Computed values

Compound  Space group  System  Theory  Remark  Result  observed
InScO3  C2/m  -  MACE-MPA-0+D3(BJ) (machine-learned potential)  -  volume 12.8 Å³ per atom  -
beta-W-type Nb3In  -  Sn substitutional on In (Sn_In), 1 in 8  PBEsol  -  lattice parameter along the a axis 5.257 Å; average bond length at the dopant site (12 nearest neighbors) 2.930 Å; per-atom volume change ΔV/V0 0.005 %  -
rock-salt sodium chloride(110) surface  Fm-3m  6.0 Å film  WC  doubtful: it includes the strain energy of another functional's geometry  surface energy σ 0.35 J m⁻²  NaCl (Fm-3m): surface energy 0.3 J/m² (in air, splitting)
InGaS2Te  Imm2  -  HSE06  -  calculated Eg 2.70 eV  -
TeSe7  Pm-3m  -  PBEsol  doubtful: the cell and its end members may not have kept one structure  enthalpy of mixing ΔH_mix with respect to pure Pm-3m tellurium and Pm-3m selenium 7.624 meV atom⁻¹  -
InSb3SeTe5  Pm  -  SevenNet-0+D3(BJ) (machine-learned potential)  -  formation energy -0.22 eV/atom  -
TiMoCo2Si2  Pmn21  -  PBE  -  formation energy -0.69 eV/atom  -
AuGaS2  R3m  -  PBE+D3(BJ)  -  formation energy -0.31 eV/atom  -
MgCd2Zn3O6  Pmmm  -  PBEsol  -  mean Cd–neighbor distance (6 nearest neighbors) 2.265 Å  -
In2Ga3AlAs6  P1  neutral Al-on-As antisite (site 6 of 6), 24-atom cell, from the pure elements  r2SCAN  -  defect formation enthalpy ΔHf 3.22 eV  -
ordered Ga0.5Al0.5Sb0.5P0.5  Cm  -  PET-OMAD-S (machine-learned potential)  -  longitudinal sound velocity vl (polycrystalline) 4.987 km s⁻¹; transverse sound velocity vt of the polycrystalline aggregate 2.786 km s⁻¹; elastic-constant Debye temperature TD 319.4 K  -
CrGeTe2  Pnnm  -  PET-OMat-S (machine-learned potential)  -  lowest ω_opt(Γ) (< 0 if imaginary) -27.99 cm-1  -
anti-ThCr2Si2-type Gd2BiO2(101) surface  -  11.2 Å film  PBEsol  -  maximum site-projected spin moment 6.763 μ_B  -
NaLaHfZrO6  I-4  -  PBE  -  volume 13.7 Å³ per atom  -
C40 niobium disilicide(0001) surface  P6222  8.8 Å film  LDA  doubtful: it includes the strain energy of another functional's geometry  surface energy σ 2.60 J m⁻²  -
CoP  Pnma  (100) surface, 5.0 Å film  LDA  -  calculated Eg 0.00 eV  -
rock-salt aluminum nitride  -  -  PBE0@PBE  -  calculated Eg 6.44 eV  AlN (wurtzite, P63mc): band gap 6.2 eV (298 K)
ordered Ta0.5Nb0.5C  R-3m  -  PBEsol  -  formation energy -0.67 eV/atom  -
CaCdBr4  P2/m  2D form, 3 layers  HSE06@PBE  -  calculated Eg^dir 4.370 eV  -
ordered Mg3Sb0.5As1.5  Cm  neutral Mg-site vacancy (V_Mg) (site 1 of 6), 30-atom cell, from the pure elements  MACE-MPA-0 (machine-learned potential)  -  defect formation enthalpy ΔHf 1.51 eV  -
alpha-cesium chloride(110) surface  Pm-3m  11.5 Å film  revPBE  doubtful: it includes the strain energy of another functional's geometry  surface energy σ 0.05 J m⁻²  -
ordered In0.5Al0.5P0.5As0.5  Cc  neutral Al-on-As antisite (Al_As), 32-atom cell, from the pure elements  PBEsol  -  defect formation enthalpy ΔHf 3.11 eV  -
β-tin-type InSb  I-4m2  (100) surface, 5.8 Å film  PBEsol  -  average DOS within approximately ±0.2 eV of the Fermi level 0.379 states/eV per atom  -
NbAs  I41md  (110) surface, 7.3 Å film  PBE  -  workfunction 3.99 eV  -
LaSi2NbO8  I-4m2  -  PBE  -  calculated largest gap near EF 2.342 eV; calculated HOMO-LUMO gap 2.342 eV  -
La2NbCrGe6  P-3m1  -  LDA  doubtful: it includes the strain energy of another functional's geometry  enthalpy of mixing ΔH_mix from the P63/mmc end members LaCrGe3 and LaNbGe3 -1.147 meV atom⁻¹  -
MoGeSi(110) surface  I4mm  7.0 Å film  PBEsol  -  workfunction 4.31 eV  -
HfSeTe  P3m1  -  PBE+D3(BJ)  -  formation energy -1.07 eV/atom  -
NbW2SnS8  P-6m2  -  rev-vdW-DF2  -  lattice parameter along the a axis 3.312 Å; lattice constant c 24.39 Å  -
tetragonal YOCl  P4/nmm  -  SevenNet-l3i5+D3(BJ) (machine-learned potential)  -  volume 16.8 Å³ per atom  volume 16.75 Å³/atom (diffraction)
kochkarite (PbBi4Te7)  -  -  LDA  -  calculated largest gap near EF 0.274 eV; calculated HOMO-LUMO gap 0.274 eV  band gap 0.2 eV
cubic gallium phosphide(110) surface  -  5.8 Å film  HSE06@PBE  -  E_vac − E_CBM 4.82 eV  electron affinity 3.74 eV ((110) face, photoemission ionisation energy less the band gap)